DFT results

formula	symmetry	case	theory	remark	result	measured
AgAlSeS	Pmm2, no. 25	-	r2SCAN+rVV10	-	density 4.53 g/cm³; energy above competing phases 44 meV/atom; cohesive energy 3.93 eV/atom	-
double perovskite Sr2ZnMoO6	I4/m, no. 87	-	DD-r2SCANH with spin-orbit coupling	-	calculated band gap 4.2 eV	band gap 2.7 eV (powder, diffuse reflectance)
copper zirconium selenide Cu4ZrSe4	P2/m, no. 10	(100) surface plane	r2SCAN	-	surface energy 0.1 J/m2	-
strontium cadmium phosphide SrCd2P2	P-3m1, no. 164	-	the RPA on the volume (on r2SCAN's orbitals)	-	volume by the RPA 23.52 Å³ per atom	-
La3Ni4Ga4 intermetallic	I-43m, no. 217	(100) surface plane	r2SCAN	-	surface energy 1.4 J/m2	-
lanthanum titanium oxide La5Ti2O12	C2/m, no. 12	-	r2SCAN	the magnetic order is undecided	largest atomic moment 0.11 μB; magnetisation 0.04 T; size of the spin polarisation at Fermi level 92 %; lead of parallel spins over the best other order 3 meV per magnetic atom	-
Mn3Co4Al	Im-3m	-	r2SCAN	-	bulk modulus 202 GPa	-
half-Heusler TiCoSb	-	-	HSE06	-	calculated band gap 1.4 eV	-
Mg5SeS4	R-3m, no. 166	-	r2SCAN	-	calculated band gap 2.7 eV	-
strontium ruthenium oxide SrRu3O9	P2_1/m, no. 11	-	r2SCAN	-	net magnetic moment 0.0 μB/atom	-
Na2NiSn3O8	R3m	-	HSE06	-	calculated least direct gap 3.65 eV; density 4.98 g/cm³; energy above competing phases 40 meV/atom	-
SrMg2Pd intermetallic	Cmcm, no. 63	-	r2SCAN	-	density 3.97 g/cm³; energy above competing phases -16 meV/atom; cohesive energy 2.78 eV/atom; states at Fermi level 0.60 per eV per atom	-
kyawthuite (BiSbO4)	-	-	AFQMC on cohesion (with the RPA's size correction)	-	cohesive energy by AFQMC 4.232 eV per atom; share of the cohesive energy that comes from correlation 59 %	-
AgGaGeTe4	I-4, no. 82	-	derived from the RPA on the volume (on r2SCAN's orbitals)	-	density by the RPA 5.88 g/cm³	-
Zr4TaAl3 intermetallic	I4/mcm, no. 140	(001) surface plane	r2SCAN	-	surface energy 2.0 J/m2	-
melilite-type Ba2CuGe2O7	-	double counting: following, bands: pbesol, kelvin: 600	PBEsol+DMFT at 600 K with no U on the anions, paramagnetic	-	paramagnet's largest lasting local moment along one axis by DMFT 0.90 μB; largest instantaneous local moment along one axis by DMFT 0.96 μB	-
Ga2SbAs	I-42d, no. 122	-	r2SCAN+rVV10	-	formation energy -0.3 eV/atom	-
Ni5(SeO3)4Br2	P-1, no. 2	-	PBEsol+DMFT at 600 K, paramagnetic	-	largest instantaneous local moment along one axis by DMFT 1.92 μB; paramagnet's largest lasting local moment along one axis by DMFT 1.89 μB; gap of the paramagnet by DMFT 4.5 eV	-
KSbTeO6	P-31c, no. 163	-	r2SCAN	-	shear modulus 30 GPa; Young's modulus 76 GPa	-
strontium zirconium oxide Sr6ZrO8	Fm-3m, no. 225	(111) surface plane	r2SCAN	-	surface energy 1.2 J/m2	-
HfCr2	Fd-3m	-	r2SCAN	-	net magnetic moment 0.0 μB/atom	-
zirconium manganese gallium germanide ZrMn6GaGe5	P-6m2, no. 187	-	r2SCAN	-	volume 14 Å³/atom	-
cadmium zinc telluride CdZnTe2	I-42d, no. 122	-	the RPA on a second structure type (on r2SCAN's orbitals)	-	relative energy of the α-NaFeO2-type form by the RPA 248 meV per atom; absolute RPA energy difference from the α-NaFeO2-type form 248 meV per atom	-
Zn2SnGeP4	I-4, no. 82	-	r2SCAN	-	net magnetic moment 0.0 μB/atom	-